Computed values

B1 BaO was studied in DFT-PBEsol (remark: doubtful; without LO-TO splitting), where its highest Γ-point phonon frequency equals 78 cm⁻¹. In the lab, it shows a highest zone-centre phonon of 146 cm⁻¹ (infrared TO mode).
Within PET-OMAD-S (machine-learned potential), AuPdSn (I4/mmm, no. 139) is found to have a G_VRH of 30.06 GPa, a Young's modulus (Voigt–Reuss–Hill average) of 83.14 GPa, an elastic stiffness constant C11 of 139.6 GPa, an elastic stiffness constant C12 of 99.53 GPa, an elastic stiffness constant C13 of 97.55 GPa and an elastic stiffness constant C33 of 219.7 GPa.
zinc-blende InP was studied in GW (G₀W₀@LDA), where its theoretical min. direct gap equals 1.244 eV. In experiments on it, the band gap is 1.35 eV (300 K).
ε-TiH2 (I4/mmm) (at 6 GPa) was studied in r²SCAN+rVV10, where its mean density of states in a window of roughly ±0.2 eV centred on EF equals 0.286 states/eV per atom.
AuPdSbSn (P3m1, no. 156) was studied in DFT (r2SCAN), where its mean density of states in a window of roughly ±0.2 eV centred on EF equals 0.369 states/eV per atom, its average vF equals 9.091 10⁵ m/s, its G_VRH equals 29.30 GPa, its Young's modulus (Voigt–Reuss–Hill average) equals 80.09 GPa, its elastic stiffness constant C11 equals 133.6 GPa and its elastic stiffness constant C12 equals 90.27 GPa.
fcc Cu (+3% uniaxial strain along [111]) was studied in DFT-PBEsol, where its electrical resistivity at 300 K equals 1.8 μΩ-cm. Measurements on unstrained Cu (Fm-3m) find a resistivity of 1.673 μΩ cm (bulk).
N4Nb2TaTi (P4mm, no. 99) was studied in DFT-PBEsol (remark: without LO-TO splitting), where its highest Γ-point phonon frequency equals 621 cm⁻¹.
C2CaO6Zn (R-3, no. 148) was studied in DFT-PBEsol, where its cell volume per atom equals 10.6 A^3/atom.